Simulation summary

* orthorhombic AlOCl in Pmmn, No. 59, at 600 K: r²SCAN+rVV10 lattice thermal conductivity (a) 14 W/(m K), lattice thermal conductivity (b) 12 W/(m K), lattice thermal conductivity (c) 1.8 W/(m K)
* monoclinic Cr2MnS4 in C2/m, No. 12, at 600 K: r2SCAN lattice thermal conductivity (a) 1.9 W/(m K), lattice thermal conductivity (b) 4.0 W/(m K), lattice thermal conductivity (c) 2.6 W/(m K)
* FeScTeO6 in P42nm, at 300 K: r²SCAN+U lattice thermal conductivity 14 W/(m K), isotopically pure lattice thermal conductivity 15 W/(m K), lattice thermal conductivity in 100 nm grains 8.4 W/(m K), lattice thermal diffusivity 5.4 mm²/s, isochoric heat capacity 2.70 MJ/(m³ K), heat capacity weighted anharmonic linewidth percent of frequency 1.3
* AgScTe2O8 in Cmmm, at 600 K: r2SCAN lattice thermal conductivity 3.2 W/(m K), isotopically pure lattice thermal conductivity 3.2 W/(m K), lattice thermal conductivity in 100 nm grains 2.8 W/(m K), lattice thermal diffusivity 1.0 mm²/s, isochoric heat capacity 3.06 MJ/(m³ K), heat capacity weighted anharmonic linewidth percent of frequency 5.7
* monoclinic W2NdRbO8 in C2/c, No. 15, at 600 K: r2SCAN lattice thermal conductivity 1.7 W/(m K), isotopically pure lattice thermal conductivity 1.7 W/(m K), lattice thermal conductivity in 100 nm grains 1.5 W/(m K), lattice thermal diffusivity 0.62 mm²/s, isochoric heat capacity 2.71 MJ/(m³ K), heat capacity weighted anharmonic linewidth percent of frequency 3.8
* 2H delafossite AlCuO2, at 300 K: r2SCAN lattice thermal conductivity 64 W/(m K), isotopically pure lattice thermal conductivity 65 W/(m K), lattice thermal conductivity in 100 nm grains 31 W/(m K), lattice thermal diffusivity 22 mm²/s, isochoric heat capacity 2.95 MJ/(m³ K), heat capacity weighted anharmonic linewidth percent of frequency 1.4 [expt.: AlCuO2 (delafossite, R-3m): thermal conductivity = 3.5 W/(m K) (298 K, bulk material)]
* orthorhombic ZrGeSe3S in Cmc21, No. 36, at 300 K: r²SCAN+rVV10 lattice thermal conductivity (a) 16 W/(m K), lattice thermal conductivity (b) 1.4 W/(m K), lattice thermal conductivity (c) 4.0 W/(m K)
* cubic BaSnO3 in Pm-3m, at 600 K: r2SCAN lattice thermal conductivity 4.0 W/(m K), isotopically pure lattice thermal conductivity 4.0 W/(m K), lattice thermal conductivity in 100 nm grains 3.3 W/(m K), lattice thermal diffusivity 1.4 mm²/s, isochoric heat capacity 2.78 MJ/(m³ K), heat capacity weighted anharmonic linewidth percent of frequency 5.5
* MnPS3 in R-3, at 300 K: r²SCAN+rVV10 lattice thermal conductivity (a) 6.2 W/(m K), lattice thermal conductivity (b) 6.2 W/(m K), lattice thermal conductivity (c) 1.6 W/(m K) [expt.: MnPS3 (C2/m): thermal conductivity = 6.3 W/(m K) (single crystal, in the basal plane, 300 K, time-resolved magneto-optical Kerr effect), thermal conductivity = 1.1 W/(m K) (single crystal, along c, 300 K, time-resolved magneto-optical Kerr effect)]
* Sr6YMn(BO3)6 in P-1, at 600 K: r²SCAN+U lattice thermal conductivity (a) 1.2 W/(m K), lattice thermal conductivity (b) 1.2 W/(m K), lattice thermal conductivity (c) 1.1 W/(m K)
* orthorhombic Ga2Te3 in Imm2, No. 44, at 300 K: r²SCAN+rVV10 lattice thermal conductivity 4.0 W/(m K), isotopically pure lattice thermal conductivity 4.1 W/(m K), lattice thermal conductivity in 100 nm grains 2.8 W/(m K), lattice thermal diffusivity 3.1 mm²/s, isochoric heat capacity 1.27 MJ/(m³ K), heat capacity weighted anharmonic linewidth percent of frequency 1.2 [expt.: Ga2Te3 (defect zinc-blende, F-43m): thermal conductivity = 0.5 W/(m K) (polycrystal, approximate, sintered pellet with in-plane vacancies, nearly temperature independent)]
* KAlTe2 in I4/mcm, at 600 K: r²SCAN+rVV10 lattice thermal conductivity (a) 0.60 W/(m K), lattice thermal conductivity (b) 0.60 W/(m K), lattice thermal conductivity (c) 2.1 W/(m K)